{"formula": "BaCu2GeS4", "sg": "P3121", "case": "+1.6% biaxial strain in the (0001) plane", "xc": "DFT (PBEsol)", "volume per atom [Å³ per atom]": 21.4, "experimental value": "unstrained BaCu2GeS4 (P31): volume = 21.65 Å³/atom (diffraction)"}
{"formula": "Sn2TiS2Se4", "sg": "P-3m1", "xc": "r2SCAN+rVV10", "volume per atom [Å³ per atom]": 24.0}
{"formula": "ordered V2In0.5Ga0.5", "sg": "C2/m", "xc": "DFT (PBEsol)", "volume per atom [Å³ per atom]": 14.5}
{"formula": "CaGeAs2O8", "sg": "C2/m", "xc": "r2SCAN meta-GGA", "volume per atom [Å³ per atom]": 12.4}
{"formula": "Cs2SrPb2Se4", "sg": "C2/m", "case": "(001) plane strained biaxially by -1%", "xc": "SevenNet-l3i5 (machine-learned potential)", "volume per atom [Å³ per atom]": 38.4}
{"formula": "cubic SrHfO3", "sg": "Pm-3m", "case": "at 10 GPa", "xc": "DFT (PBEsol)", "volume per atom [Å³ per atom]": 13.1}
{"formula": "GaAl2BN4", "sg": "I-42m", "case": "under 9 GPa", "xc": "r2SCAN meta-GGA", "volume per atom [Å³ per atom]": 9.0}
{"formula": "HfSn2S4Se2", "sg": "Cm", "xc": "vdW-DF3-opt2", "volume per atom [Å³ per atom]": 24.0}
{"formula": "PdB", "sg": "P4/nmm", "xc": "rSCAN", "volume per atom [Å³ per atom]": 11.2}
{"formula": "ordered Pb2Ge1.5Si1.5", "sg": "Imm2", "xc": "r2SCAN meta-GGA", "volume per atom [Å³ per atom]": 28.7}
{"formula": "TiVZn4", "sg": "P4/mmm", "xc": "r2SCAN meta-GGA", "volume per atom [Å³ per atom]": 14.1}
{"formula": "Sr2BaAl", "sg": "P4mm", "xc": "r2SCAN meta-GGA", "volume per atom [Å³ per atom]": 45.6}